Calculated properties

compound & space group & case & functional & result & experiment \\
\hline
ilmenite-type MnNiO3 & R-3 & +1.6% biaxial strain in the (0001) plane & PBE+rVV10L+U & magnetization M 0.20 μ_B/atom & unstrained MnNiO3 (ilmenite, R-3): saturation moment per atom = 0.14 μB (approximate, per formula unit) \\
monoclinic ZnMgSiO$_4$ & C2/m, monoclinic & -2% uniaxial strain along [010] & r2SCAN meta-GGA & average volume per atom 10.4 A^3/atom & - \\
rhombohedral Zr$_5$CN$_4$ & R$\bar{3}$m, rhombohedral & - & r2SCAN meta-GGA & calculated band gap E$_g$ 0.00 eV & - \\
orthorhombic Pb$_2$MgS$_2$Se & Imm2, orthorhombic & +0.5% biaxial strain in the (100) plane & optB86b-vdW & calculated minimum vertical band gap 1.122 eV & - \\
rock-salt NaCl & Fm-3m & - & PBE0@PBE & calculated minimum vertical band gap 7.282 eV & band gap = 8.97 eV \\
gamma-GeTe & Pnma, orthorhombic & - & rev-vdW-DF2 & average volume per atom 27.0 A^3/atom & GeTe (Fm-3m): volume = 27.16 Å³/atom (diffraction) \\
trigonal ordered Mg$_{0.5}$Zn$_{0.5}$O & P3m1, trigonal & -3% biaxial strain in the (10-10) plane & DFT (PBEsol) & average volume per atom 9.2 A^3/atom & - \\
trigonal Ge$_2$As$_2$Te$_5$ & P$\bar{3}$m1, trigonal & - & rev-vdW-DF2 & average volume per atom 27.6 A^3/atom & - \\
cubic ZnLa & Pm$\bar{3}$m, cubic & - & DFT (PBE) & incompressibility 47 GPa & - \\
tetragonal CrCuLa$_4$O$_8$ & P4/mmm, tetragonal & - & PBE+U & magnetization M 0.00 μ_B/atom & - \\
tetragonal ordered Zr$_{0.5}$Hf$_{0.5}$O$_2$ & P$\bar{4}$m2, tetragonal & +2% biaxial strain in the (001) plane, other dimensions held & DFT (PBE) & lowest optical-branch frequency at the BZ center (negative for an imaginary mode) -53.42 cm^-1 & - \\
Sc3LaN & Pm-3m & - & RPBE & formation energy -0.37 eV per atom & - \\
tetragonal InYLi$_2$O$_4$ & I$\bar{4}$m2, tetragonal & - & DFT (PBE) & calculated band gap E$_g$ 2.70 eV & - \\
rhombohedral AlInO$_3$ & R3c, rhombohedral & on the lattice of BiAlO3 & WC & calculated minimum vertical band gap 1.855 eV & - \\
hexagonal SnCuLu & P6$_3$mc, hexagonal & -0.8% biaxial strain in the (10-10) plane & DFT (PBE) & DOS within ~0.2 eV of E$_F$ 0.153 states/eV per atom & - \\
Ta3Nb4VN8 & Cm & -2.4% biaxial strain in the (001) plane & r2SCAN meta-GGA & DOS within ~0.4 eV of E$_F$ 0.084 states/eV per atom; strain energy 29.88 meV per atom; half-trace of the in-plane stress tensor (compression negative) -19.93 GPa & - \\
cubic ordered Ga$_{0.75}$Al$_{0.25}$N & P$\bar{4}$3m, cubic & +1.6% biaxial strain in the (001) plane & PET-MAD-S 1.6+D3(BJ) (machine-learned potential) & strain energy 4.774 meV per atom; half-trace of the in-plane stress tensor (compression negative) 4.223 GPa & - \\
Er2Ni21B6 & Fm-3m & - & DFT (PBE) & lattice constant a 10.64 Å & a = 10.64 Å (298 K) \\
hexagonal Co$_2$OS & P$\bar{6}$m2, hexagonal & at 2.5 GPa & DFT (PBEsol) & relative volume change -1.148 % & - \\
BN & - & 2D sheet & SCAN & E$_{vac}$ − E$_{VBM}$ 6.06 eV & - \\
orthorhombic Ru$_2$WZr$_3$Si$_3$ & Amm2, orthorhombic & - & DFT-LDA & DOS within ~0.2 eV of E$_F$ 0.394 states/eV per atom & - \\
orthorhombic TiZrHf$_2$Si$_4$ & Pmm2, orthorhombic & - & PET-OMat-S (machine-learned potential) & formation energy -0.49 eV per atom & - \\
monoclinic Hg$_8$Se$_2$Te$_3$S$_3$ & Pm, monoclinic & - & Stillinger-Weber (force field) & VRH shear modulus G 16.96 GPa; Hill-averaged Young's modulus 45.82 GPa; polycrystalline Poisson's ratio ν (Hill average) 0.351; polycrystalline longitudinal sound velocity 3.028 km/s; speed of sound (shear waves, polycrystal) 1.450 km/s; Θ$_D$ (elastic) 158.3 K & - \\
rhombohedral NiCo$_2$RuSi$_8$ & R3m, rhombohedral & at 5 GPa & PET-OMAD-S (machine-learned potential) & average volume per atom 12.8 A^3/atom & - \\